Calculated properties

hexagonal CdRbP (P63/mmc); DFT-PBEsol; E_f -0.33 eV/atom
monoclinic AgBrCl (P21/m), uniaxially strained by +1% along [010]; HSE06+D3(BJ); density of electronic states g(E) within roughly 0.2 eV on either side of the Fermi level 0.539 states/eV per atom; strain energy 0.379 meV/atom; uniaxial stress (+ tensile, − compressive) 0.416 GPa
trigonal KGeO6I (P312); OFR2; calculated band gap 2.76 eV
Ca4Bi2O (I4/mmm); PBEsol+D3(BJ); calculated minimum direct energy gap 1.048 eV
tetragonal ordered Al0.5In0.5O (I4mm); r²SCAN+D4; atomic volume 14.9 Å^3/atom
Pd (Fm-3m); r²SCAN+rVV10; density of electronic states g(E) within roughly 0.2 eV on either side of the Fermi level 2.110 states/eV per atom; mean Fermi speed 2.992 10⁵ m/s; directionally averaged bare plasma frequency 7.404 eV; direction-averaged ρλ 4.405 10⁻¹⁶ Ω m² [expt.: plasma energy 5.46 eV (Drude fit by eye to infrared optical constants)]
Hf4Au4InGa3 (P-43m), at 2 GPa; TASK; calculated band gap 0.81 eV
monoclinic TaLaBa2O6 (C2/m); DFT-HSE06; calculated band gap 5.10 eV
tetragonal Cu4Nb (I4/m); PET-OMat-S (machine-learned potential); atomic volume 13.2 Å^3/atom
rhombohedral ordered In0.2Ga0.6Al0.2N (R3m), biaxially strained by +1.6% in the (0001) plane, cell otherwise fixed; DFT-HSE06; calculated minimum direct energy gap 1.909 eV; strain energy 8.346 meV/atom; half-trace of the in-plane stress tensor (compression negative) 6.756 GPa
rhombohedral VAgO3 (R-3); PBE0; calculated band gap 3.66 eV
BC8 Si, uniaxially strained by +1.2% along [111]; Stillinger-Weber (force field); strain energy -0.512 meV/atom; uniaxial stress (+ tensile, − compressive) -0.689 GPa
trigonal ordered GaTe0.125Se0.875 (P3m1), uniaxially strained by +1.5% along [11-20]; r²SCAN+D3(BJ); atomic volume 25.5 Å^3/atom
monoclinic ordered InP0.375As0.5Sb0.125 (Pm); DFT-r2SCAN; atomic volume 28.2 Å^3/atom
monoclinic ordered ZnS0.4Se0.2Te0.4 (Cm); DFT-HSE06 (remark: without LO-TO splitting); highest-frequency Γ mode without LO–TO splitting 304 1/cm
rhombohedral AgCsF6 (R-3m), P = 1.5 GPa; DFT-r2SCAN; min. optical phonon freq. at Γ (imag. as negative) -55.19 1/cm; orientationally averaged electronic relative permittivity ε_r,∞ 2.813; isotropically averaged refractive index n(λ → ∞) 1.677
rhombohedral AuSr2P (R3m); DFT (LDA) (remark: doubtful: it includes the strain energy of another functional's geometry); E_f -0.80 eV/atom
Sn5SSe2Te2 (R3m), on the lattice of Ge5SSe2Te2; DFT-r2SCAN; min. optical phonon freq. at Γ (imag. as negative) 47.35 1/cm
Pt3Cu (I4/mmm); DFT-PBEsol; density of electronic states g(E) within roughly 0.2 eV on either side of the Fermi level 1.234 states/eV per atom; mean Fermi speed 2.635 10⁵ m/s
CuAu-ordered AgInSe2 (P-4m2); DFT-HSE06; calculated minimum direct energy gap 0.748 eV; m_h* (harmonic average over directions) 0.228 m_e [expt.: AgInSe2 (I-42d): band gap 1.18 eV]
monoclinic CdK2Br2Cl2 (C2/m), (001) plane strained biaxially by -1.5%; DFT-HSE06; a-axis lattice constant 14.47 Å; unit-cell edge length b 4.122 Å; unit cell dimension c 8.350 Å; ρ_calc 3.235 g/cm³; average nearest-neighbor distance ⟨d_NN⟩ 2.837 Å; shortest Br–neighbor distance in the first coordination shell 2.855 Å
rhombohedral PbPtF6 (R-3); r²SCAN0; calculated minimum direct energy gap 5.743 eV
Au2Cd3 (R-3m); DFT-r2SCAN (remark: without LO-TO splitting); highest-frequency Γ mode without LO–TO splitting 144 1/cm
trigonal Mg2Cs2Si2O7 (P-31m); LAK; atomic volume 13.2 Å^3/atom
cubic InAgCs2Cl6; DFT-PBEsol; atomic volume 28.0 Å^3/atom [expt.: volume 28.68 Å³/atom (213 K, diffraction)]
L12 AgPt3 (Pm-3m), uniaxially strained by -0.8% along [001]; LAK (remark: doubtful); density of electronic states g(E) within roughly 0.2 eV on either side of the Fermi level 0.943 states/eV per atom
cubic NiSiGe (F-43m); optPBE-vdW; K_0 113 GPa
rhombohedral In2Zn2CdO6 (R3m); AM05+U; electron band mass 0.16 m_e
CsMg4PAs2 (P4/mmm); DFT-PBEsol; K_0 30 GPa
monoclinic Bi2Se3 (P21/m); PET-OMat-S (machine-learned potential) (remark: without LO-TO splitting); highest-frequency Γ mode without LO–TO splitting 172 1/cm [expt.: Bi2Se3 (R-3m): highest zone-centre phonon 174.5 cm⁻¹ (single crystal, Raman scattering)]
tetragonal Cs2GeCl5Br (I4mm); DFT-PBEsol; static relative permittivity 6.1
MnRu2Sn (Fm-3m); r²SCAN+rVV10 (remark: not the ground state); atomic volume 14.8 Å^3/atom